{"compound": "Zn3InN3", "space_group": "R3m", "method": "r2SCAN meta-GGA", "magnetic moment per atom [μB/atom]": 0.0}
{"compound": "BaSnSb2S6", "space_group": "P-1", "method": "r2SCAN meta-GGA", "V/N [Å³ per atom]": 28}
{"compound": "Sr2ZnO2(SeO4)", "space_group": "P2_1/c", "method": "r2SCAN meta-GGA", "ρ_calc [g/cc]": 4.48, "energy relative to competing phases [meV/atom]": 35, "energy of cohesion [eV atom⁻¹]": 4.47}
{"compound": "RbNaCrSe2", "space_group": "P2_1/m", "method": "r2SCAN+rVV10", "V/N [Å³ per atom]": 26}
{"compound": "cervantite (antimony(III,V) oxide)", "method": "r2SCAN meta-GGA", "bulk modulus [GPa]": 106, "observed": "bulk modulus 143 GPa (α)"}
{"compound": "V4SiAs4", "space_group": "P2_1/m", "method": "r2SCAN+rVV10", "ρ_calc [g/cc]": 6.29, "energy relative to competing phases [meV/atom]": 47, "energy of cohesion [eV atom⁻¹]": 4.65, "DOS at the Fermi level [per eV per atom]": 0.29}
{"compound": "dinickel silicide", "space_group": "P-62m", "method": "r2SCAN meta-GGA", "V/N [Å³ per atom]": 11, "observed": "Ni2Si (P63/mmc): volume 10.51 Å³/atom (diffraction)"}
{"compound": "B2 HfOs", "method": "r2SCAN meta-GGA", "bulk modulus [GPa]": 236}
{"compound": "Li5BeMn2N3S", "space_group": "Pc", "method": "r2SCAN meta-GGA", "shear modulus [GPa]": 53, "Young modulus [GPa]": 128}
{"compound": "SrCaGe2O6", "space_group": "Pmn2_1", "system": "(111) face", "method": "r2SCAN meta-GGA", "specific surface energy [J m-2]": 1.1}
{"compound": "K2Fe2O(BO3)2", "space_group": "P321", "method": "r2SCAN+U+rVV10", "ρ_calc [g/cc]": 2.88, "energy relative to competing phases [meV/atom]": 38}
{"compound": "Mo5B3", "space_group": "I4/mcm", "method": "r2SCAN meta-GGA", "V/N [Å³ per atom]": 12}
{"compound": "indium(III) antimonide", "space_group": "R-3m", "method": "G0W0 from HSE06 with spin-orbit coupling", "signed inversion gap at the G0W0 level (negative when bands are inverted) [eV]": 0.10, "energy margin of the topological classification (G0W0) [eV]": 0.10, "lasting inversion energy from one-shot GW [eV]": 0.10}
{"compound": "NiCu6Sn", "space_group": "Pmmn", "method": "r2SCAN meta-GGA", "ΔEf [eV atom⁻¹]": 0.0}
{"compound": "La2CoSb3", "space_group": "P4mm", "method": "r2SCAN+rVV10", "V/N [Å³ per atom]": 28}
{"compound": "AlB8", "space_group": "C2/m", "method": "r2SCAN meta-GGA", "magnetic moment per atom [μB/atom]": 0.0}
{"compound": "SrSn2Se5", "space_group": "C2/c", "method": "r2SCAN meta-GGA", "ρ_calc [g/cc]": 5.16, "energy relative to competing phases [meV/atom]": 54, "energy of cohesion [eV atom⁻¹]": 3.48}
{"compound": "Sc2Ni4Cu2Ga5", "space_group": "Pm-3", "method": "r2SCAN meta-GGA", "calculated E_gap [eV]": 0.0}
{"compound": "MgAl2TeSe3", "space_group": "Pnma", "method": "HSE06 hybrid DFT", "calculated min. direct gap [eV]": 2.28}
{"compound": "Be6In5Al7Si6N24", "space_group": "P1", "system": "(100) face", "method": "r2SCAN meta-GGA", "specific surface energy [J m-2]": 2.0}
{"compound": "Na2HgGe", "space_group": "Cmcm", "method": "r2SCAN+rVV10", "ρ_calc [g/cc]": 5.36, "energy relative to competing phases [meV/atom]": 40, "energy of cohesion [eV atom⁻¹]": 1.95, "DOS at the Fermi level [per eV per atom]": 0.09}
{"compound": "AlAsO4", "space_group": "P-421m", "method": "HSE06 hybrid DFT", "B (HSE06) [GPa]": 241, "HSE06 shear modulus G [GPa]": 160, "Young's modulus E from the HSE06 hybrid functional [GPa]": 394, "observed": "AlAsO4 (trigonal, P3121): bulk modulus 36 GPa"}
{"compound": "Ga5Ge2Bi", "space_group": "Cm", "method": "r2SCAN meta-GGA", "magnetic moment per atom [μB/atom]": 0.0}
{"compound": "BiNbSb2Te6", "space_group": "P-1", "method": "r2SCAN+rVV10", "ΔEf [eV atom⁻¹]": -0.2}
{"compound": "AgCuBr2", "space_group": "P-4m2", "method": "r2SCAN meta-GGA", "ρ_calc [g/cc]": 5.26, "energy relative to competing phases [meV/atom]": 45, "energy of cohesion [eV atom⁻¹]": 2.73}
{"compound": "RhVS4", "space_group": "C2/m", "method": "r2SCAN+rVV10", "magnetic moment per atom [μB/atom]": 0.0}
{"compound": "ZrC2N4", "space_group": "Pbcn", "method": "r2SCAN+rVV10", "ρ_calc [g/cc]": 4.27, "energy relative to competing phases [meV/atom]": 32, "energy of cohesion [eV atom⁻¹]": 6.44}
{"compound": "BaMgS2", "space_group": "Pnma", "method": "r2SCAN meta-GGA", "V/N [Å³ per atom]": 25}
{"compound": "Ag2CrSi", "space_group": "P4/nmm", "method": "r2SCAN meta-GGA", "V/N [Å³ per atom]": 15}
{"compound": "Hf3MoAs6", "space_group": "Pm", "method": "r2SCAN+rVV10", "ΔEf [eV atom⁻¹]": -0.7}
{"compound": "Cs3Sb2Br6Cl3", "space_group": "P-3m1", "system": "(01-12) face", "method": "r2SCAN+rVV10", "specific surface energy [J m-2]": 0.2}
{"compound": "CoInF7", "space_group": "P1", "method": "r2SCAN+U+rVV10", "V/N [Å³ per atom]": 14}